compound	space group	system	functional	remark	result	experimental value
SnZrO$_{4}$	#65	-	r2SCANh	-	static dielectric constant 17.5	-
Ti$_{5}$CaO$_{11}$	#62	-	HSE06	-	formation energy -3.24 eV/atom	-
SrZrSe$_{3}$ (strontium zirconium selenide)	#62	-	r²SCAN	-	calculated band gap 0.48 eV	-
AlSiCN	Pmn21	-	r²SCAN	-	electronic permittivity by r2SCAN 5.36	-
MoScMgNaO$_{6}$	#4	-	r²SCAN	-	net magnetic moment 0.00 μB/atom	-
hexagonal Li2O2	P63/mmc	-	r2SCANh, of the electrons alone, at long wavelengths	-	birefringence 0.269; refractive index 1.653	-
chalcopyrite-type zinc germanium phosphide	-	-	r²SCAN	-	lattice thermal conductivity in its best direction at 300 K by the Boltzmann equation in r2SCAN 41.46 W/(m K)	-
A15 niobium-tin	#223	-	r2SCAN, for the best-conducting or the mean polarisation	above a zero of ε1 at 0.97 eV that is too damped to count	energy of the lowest plasmon for the best-conducting or the mean polarisation 20.12 eV	-
Al$_{2}$GaK$_{4}$Si$_{3}$O$_{12}$Br	#9	(100) slab	r²SCAN	-	surface energy 0.89 J/m2	-
LaMnN3	C2/m	-	r2SCAN with independent particles and HSE06's gap, at 589 nm	-	birefringence at 589 nm, if that lies below the direct gap 1.528; refractive index at 589 nm, if that lies below the direct gap 3.54	-
LaScB$_{2}$O$_{6}$	#148	-	r2SCAN with independent particles and HSE06's gap, at 589 nm	-	birefringence at 589 nm, if that lies below the direct gap 0.059; refractive index at 589 nm, if that lies below the direct gap 1.82	-
ordered Hf$_{0.5}$Zr$_{0.5}$N	#166	-	PBEsol	-	density 10.65 g/cm³; energy above competing phases 28 meV/atom; states at Fermi level 0.31 per eV per atom	-
Pb$_{3}$Na	#221	-	r²SCAN	-	net magnetic moment 0.00 μB/atom	-
BN (boron nitride)	#216	-	r²SCAN	-	volume 5.9 Å³/atom	volume = 5.91 Å³/atom (diffraction)
YWB4	Pbam	-	r2SCAN+rVV10	-	density 8.29 g/cm³; energy above competing phases -44 meV/atom; cohesive energy 6.97 eV/atom	-
V$_{5}$O$_{9}$B	#36	-	r2SCAN+U	-	calculated band gap 1.12 eV	-
Zn$_{2}$SiS$_{4}$	#121	-	r²SCAN	-	lattice thermal conductivity in its best direction at 300 K by the Boltzmann equation in r2SCAN 16.40 W/(m K)	-
ordered MgSn$_{0.5}$Ge$_{0.5}$P$_{2}$	#82	(100) slab	r2SCAN+rVV10	-	surface energy 1.06 J/m2	-
stannite Cu2ZnGeS4	I-42m	-	r²SCAN	-	lattice thermal conductivity in its best direction at 300 K by the Boltzmann equation in r2SCAN 9.61 W/(m K); rise in the lattice thermal conductivity in r2SCAN at 300 K with one isotope of each element 1.14 %	-
TiWCu	P4/nmm	-	r²SCAN	-	shear modulus 90 GPa; Young's modulus 234 GPa	-
GeSe$_{2}$O$_{6}$	#14	-	r²SCAN	-	formation energy -1.12 eV/atom	-
ZnSb$_{2}$O$_{4}$ (zinc antimonite)	#135	-	HSEsol	-	calculated band gap 3.50 eV	-
MoNb$_{2}$B$_{2}$	#127	-	phonons alone in r2SCAN, at 300 K	-	mean free path of electrons at 300 K in r2SCAN, with any correction for spin-orbit coupling 11.8 nm; phonon-limited resistivity at 300 K in r2SCAN, with any correction for spin-orbit coupling 19.51 μΩ cm	-
Sr$_{2}$PCl	#166	(0001) slab	r2SCAN+rVV10	-	surface energy 0.48 J/m2	-